First-principles data

Compound, Space group, Case, Theory, Remark, Result, measured
SbAlP2, R3m, -, SCAN, doubtful: it includes the strain energy of another functional's geometry, formation enthalpy -0.10 eV atom⁻¹, -
B6N5P, R32, -, optB86b-vdW, -, electron band mass 0.76 m_e, -
Y2InGaSe6, P-6m2, at 16 GPa, DFT (LDA), doubtful, N(E) within ~0.2 eV of EF 0.031 states/eV per atom, -
RhPt2Pd2Au3, P2/m, -3% biaxial strain in the (001) plane, PET-OMat-S (machine-learned potential), -, energy relative to the unstrained structure 26.29 meV per atom; mean in-plane stress (negative in compression) -9.377 GPa, -
W2Se3Te, Imm2, "-1.5% biaxial strain in the (010) plane, other dimensions held", PBE+D3(BJ), -, calculated minimum direct band gap 0.932 eV, -
Ti2CoNiGe2, Pmn2_1, -, PET-OMat-S (machine-learned potential), -, formation enthalpy -0.64 eV atom⁻¹, -
NaCl-type SnSe, -, -, DFT-PBEsol, -, mean atomic volume 27.0 Å³/atom, volume = 27.27 Å³/atom (diffraction)
rutile SnO2, P4_2/mnm, +0.75% shear strain between [100] and [001], MACE-MPA-0+D3(BJ) (machine-learned potential), -, lowest optical-branch frequency at the BZ center (negative for an imaginary mode) 99.17 cm⁻¹, -
CsNiCl3, P6_3/mmc, -, DFT-r2SCAN, -, unit cell dimension a 7.214 Å; c-axis length 5.929 Å; volumetric mass density 3.703 g/cm³; average nearest-neighbor distance 2.649 Å; shortest bond length from Cl to its first coordination sphere 2.408 Å; distance from chlorine to the furthest atom in its first coordination sphere 2.408 Å, "a = 7.18, c = 5.93 Å (smaller two-molecule cell, electron diffraction)"
V3Mn3Sn2, Amm2, +0.8% biaxial strain in the (001) plane, DFT-PBEsol, -, net spin moment 0.37 μ_B/atom, -
In2AgSn, P-3m1, -, SevenNet-0 (machine-learned potential), doubtful: it relaxed to a cell whose proportions differ from the given one's by over 8%, mean atomic volume 25.3 Å³/atom, -
AuAg3Sn4, C2/m, -, MACE-MPA-0 (machine-learned potential), -, bulk modulus B0 53 GPa, -
Ag2PdSn, P3m1, -, PET-OMat-S (machine-learned potential), -, formation enthalpy -0.06 eV atom⁻¹, -
TiO2, Fd-3m, at 4.5 GPa, GFN1-xTB (tight binding), -, electron band mass 1.60 m_e, "TiO2 (anatase, I41/amd) at ambient pressure: electron mass = 1 m_e (smallest effective mass, slightly oxygen-deficient)"
ReMoN2O2, Pc, -, DFT-PBE, -, formation enthalpy -0.75 eV atom⁻¹, -
WMoO4, P-6m2, -, PET-MAD-S 1.6+D3(BJ) (machine-learned potential), -, arithmetic mean of the Voigt and Reuss shear moduli 61.96 GPa; E_Hill 151.4 GPa; C11 485.2 GPa; C12 126.4 GPa; C13 2.74 GPa; C33 44.73 GPa, -